DFT results

Task: estimate the PBEsol result for t-hafnia ((001) biaxial strain, ε = -1.5%) (remark: without LO-TO splitting).
Answer: top optical phonon 706 cm-1
When unstrained HfO2 (P21/c) is measured, the highest zone-centre phonon is 773 cm⁻¹ (Raman scattering).

Task: estimate the PET-OMat-S (machine-learned potential) result for IrNiGe in Pmn21.
Answer: shear modulus (Hill average) 50.25 GPa, Young's modulus (Hill average) 138.9 GPa, Poisson's ratio (Hill average) 0.383, longitudinal speed of sound in a polycrystal 4.466 km/s, transverse speed of sound in a polycrystal 1.948 km/s and elastic Debye temperature 274.9 K

Q: What does PBEsol give for SiGe15 in P3m1?
A: The volume is 22.7 Å³/atom.

Q: What does PBEsol give for TaNbP2 in Imm2 (-3% biaxial strain in the (010) plane, other dimensions held)?
A: The mean distance to the nearest neighbour is 2.464 Å, the shortest distance from P to its first shell of neighbours is 2.453 Å and the longest distance from P to its first shell of neighbours is 2.476 Å.

Task: estimate the PBEsol result for GeSiO4 in P-6m2 (at 8 gigapascals).
Answer: mean electron mass 0.55 m_e

Q: What does rSCAN give for molybdenum disilicide in Fm-3m?
A: The density of states at the Fermi level is 0.756 states/eV per atom and the mean Fermi velocity is 4.342 10⁵ m/s.

Q: What does PBE give for CaPbTi2O6 in P4/mmm?
A: The calculated smallest direct gap is 2.057 eV.

Q: What does MACE-MPA-0 (machine-learned potential) give for RuCo2PdSi8 in P2/m?
A: The bulk modulus is 167 GPa.

Q: What does PET-MAD-S 1.6 (machine-learned potential) give for ThZn2 in P6/mmm (shear strain of +2.4% between the [1-100] and [11-20] directions)?
A: The energy relative to the unstrained cell is 1.949 meV/atom and the shear stress is 1.181 GPa.

Q: What does PBE+D3 give for Cs2Cd3N2Se in P6/mmm (remark: doubtful: it includes the strain energy of another functional's geometry)?
A: The energy of formation is 0.14 eV/atom.

Task: estimate the LDA result for HfZr2N3 in P-3m1 (ε_[0001] = +2.25%, uniaxial).
Answer: density of states within about 0.2 eV of the Fermi level 0.321 states/eV per atom

Task: estimate the PET-OMAD-S (machine-learned potential) result for Sr2InVS6 in Pmm2.
Answer: bulk modulus 49 GPa

Task: estimate the r2SCAN result for half-Heusler titanium cobalt antimonide in F-43m (ε_[110] = -1.2%, uniaxial).
Answer: volume 16.6 Å³/atom

Q: What does PBE give for Mn3CuZn4 in Im-3m?
A: The lattice constant a is 6.008 Å, the density is 7.501 g/cm³, the mean distance to the nearest neighbour is 2.602 Å, the shortest distance from Zn to its first shell of neighbours is 2.602 Å and the longest distance from Zn to its first shell of neighbours is 2.602 Å.

Q: What does PBE give for CoAl2B6 in R-3m (remark: not the ground state)?
A: The net moment is 0.20 μB/atom.

Task: estimate the PBE result for C in Fd-3m.
Answer: volume 5.7 Å³/atom
Experiment gives C (Fd-3m) a volume of 5.67 Å³/atom (303 K, diffraction).

Task: estimate the PBE result for Li4AgF5 in R-3m ((0001) biaxial strain, ε = +1%).
Answer: energy relative to the unstrained cell 0.733 meV/atom and mean in-plane stress, positive in tension 1.421 GPa

Q: What does PET-OMat-S (machine-learned potential) give for InAl7N8 in Cm (ε_[100] = -0.8%, uniaxial)?
A: The volume is 11.2 Å³/atom.

Q: What does PBE give for CaPdBr6 in R-3?
A: The density is 4.333 g/cm³, the mean distance to the nearest neighbour is 2.577 Å, the lattice constant a is 6.695 Å, the lattice constant c is 18.54 Å and the mean distance from the Br site to its first shell of neighbours is 2.521 Å.

Task: estimate the LDA result for magnesium germanium nitride in I-42d.
Answer: energy of formation -0.88 eV/atom

Q: What does MACE-MPA-0 (machine-learned potential) give for LaYAl2O6 in R32 (under biaxial strain of +1.6% in the (0001) plane, other dimensions fixed)?
A: The energy relative to the unstrained cell is 8.208 meV/atom and the mean in-plane stress, positive in tension is 7.364 GPa.

Q: What does PET-OMat-S (machine-learned potential) give for alpha-titanium in P63/mmc (ε_[11-20] = +1.5%, uniaxial)?
A: The energy relative to the unstrained cell is 2.530 meV/atom and the uniaxial stress, positive in tension is 2.530 GPa.

Q: What does PBEsol give for Na2KScF6 in Fm-3m?
A: The calculated band gap is 5.18 eV.

Task: estimate the LDA result for a 2D sheet of GdLuBr6.
Answer: largest spin moment on one atom 6.901 μB

Task: estimate the optB88-vdW result for Mn2Sb2O5 in P-3m1 (at 1.5 gigapascals) (remark: doubtful: the average over energy may be far from the value at the Fermi level itself, and can even change the other way).
Answer: density of states within about 0.2 eV of the Fermi level 0.109 states/eV per atom and spin polarisation near the Fermi level 70.17 %

Task: estimate the PBEsol result for WSiO4 in I-4m2.
Answer: density of states within about 0.2 eV of the Fermi level 0.475 states/eV per atom, shear modulus (Hill average) 83.41 GPa, Young's modulus (Hill average) 222.8 GPa, elastic constant C11 364.2 GPa, elastic constant C12 145.9 GPa and elastic constant C13 161.3 GPa

Q: What does LDA give for In5Sn in R32 ((0001) biaxial strain, ε = -1%) (remark: doubtful: the k-mesh, or the interpolation on it, may be too coarse)?
A: The density of states within about 0.2 eV of the Fermi level is 0.502 states/eV per atom.

Task: estimate the PET-OMAD-S (machine-learned potential) result for cadmium telluride.
Answer: longitudinal speed of sound in a polycrystal 3.183 km/s, transverse speed of sound in a polycrystal 1.528 km/s and elastic Debye temperature 157.5 K
As measured, it has a longitudinal speed of sound of 3.35 km/s (zincblende), a transverse speed of sound of 1.7 km/s (zincblende, 300 K) and a Debye temperature of 164 K (from elastic constants).

Task: estimate the LDA result for MoPt5 in Cm.
Answer: lattice constant a 10.26 Å, lattice constant b 2.752 Å, lattice constant c 6.494 Å, density 20.16 g/cm³, mean distance to the nearest neighbour 2.696 Å and β of the conventional cell 105.7 °

Task: estimate the PBEsol result for soda ash in C2/m ((001) biaxial strain, ε = +3%) (remark: doubtful).
Answer: hole mass (harmonic mean over directions) 3.512 m_e

Task: estimate the PET-MAD-S 1.6 (machine-learned potential) result for HgZnSTe in R3m.
Answer: bulk modulus 50 GPa

Q: What does r2SCAN give for PVO4 in Cmmm (remark: not the ground state; doubtful)?
A: The energy of formation is -2.23 eV/atom.